When a 2D form of C (carbon) is calculated with DFT (PBE), the workfunction is 4.24 eV.

When the (1 1 1) facet of Cu3Au-type PtNi3 (10.6 Å thick film) is calculated with DFT (PBE), the workfunction is 5.16 eV.

We ran DFT (PBE) on the (1 1 0) facet of PtPdSi in F-43m (4.1 Å thick film) and found that its workfunction is 5.12 eV.

We ran rSCAN on the (0001) facet of In (indium) in P63/mmc (8.1 Å thick film) and found that its workfunction is 4.05 eV. Measurements on In (I4/mmm) find a work function of 4.12 eV.

When the (1 0 0) facet of TaNbSb2 in Imm2 (5.5 Å thick film) is calculated with DFT (PBE), the workfunction is 4.36 eV.

We ran DFT (PBEsol) on the (1 1 1) facet of NaTh3 in Pm-3m (11.4 Å thick film) and found that its workfunction is 3.46 eV.

When the (11-20) facet of CdCrSe2 in R3m (6.2 Å thick film) is calculated with WC, the workfunction is 4.58 eV.

When the (10-10) surface of WMoN2 in P-3m1 (7.3 Å film) is calculated with r2SCAN meta-GGA, the workfunction is 4.49 eV.

When the (1 0 0) facet of TaNb3S8 in Cmmm (8.5 Å thick film) is calculated with r2SCAN meta-GGA, the workfunction is 5.26 eV.

We ran SCAN on the (110) surface of SnSi2 in I4/mmm (7.1 Å film) and found that its workfunction is 3.89 eV.

We ran DFT (PBEsol) on the (0 1 0) facet of WMo4 in Fmmm (8.9 Å thick film) and found that its workfunction is 4.75 eV.

We ran DFT-LDA on the (1 0 0) facet of SnPb2Ge3 in I-4m2 (6.7 Å thick film) and found that its workfunction is 4.70 eV.

We ran r2SCAN meta-GGA on the (100) surface of LiTiO2 in I41/amd (4.1 Å film) and found that its workfunction is 1.65 eV.

When the (1 1 0) facet of NiCu3 in Pmmm (4.2 Å thick film) is calculated with r2SCAN meta-GGA, the workfunction is 4.94 eV.

When the (0 0 1) facet of W2MoSi6 in C222 (6.6 Å thick film) is calculated with DFT (PBEsol), the workfunction is 4.40 eV.

When a 2D form of ZrTiTe4 in P2/m (3 monolayers) is calculated with PBE+D3(BJ), the workfunction is 4.88 eV.

When a (100)-oriented film of Pt2GeSi (~8 Å thick ({110} of the parent tetragonal lattice), outermost Ge replaced by Ta) is calculated with DFT (PBE), the workfunction is 4.70 eV.

We ran DFT (PBEsol) on the (1 0 0) facet of TiNbO4 in Cmmm (6.6 Å thick film) and found that its workfunction is 4.69 eV.

We ran DFT (PBE) on the (0 1 0) facet of PdNiSi2 in Pmc21 (5.9 Å thick film) and found that its workfunction is 4.25 eV.

We ran DFT (PBEsol) on the (1 1 0) facet of Ti2ZrCN2 in I4mm (6.5 Å thick film) and found that its workfunction is 3.02 eV.

When the (1 1 0) facet of PdNiGeSi in Pmm2 (9.3 Å thick film) is calculated with DFT (PBE), the workfunction is 4.64 eV.

We ran DFT-LDA on a 2D form of TaWS2Te2 in Cm (2 monolayers) (remark: doubtful) and found that its workfunction is 5.76 eV.

We ran DFT (PBEsol) on a (111)-oriented film of HfIr3 (t ≈ 9 Å, outermost Hf atoms replaced with V) and found that its workfunction is 5.17 eV.

When the (0 0 1) facet of MnP-type nickel monosilicide (5.6 Å thick film) is calculated with DFT (PBEsol), the workfunction is 4.41 eV. In the lab, NiSi (Pnma) shows a work function of 4.84 eV.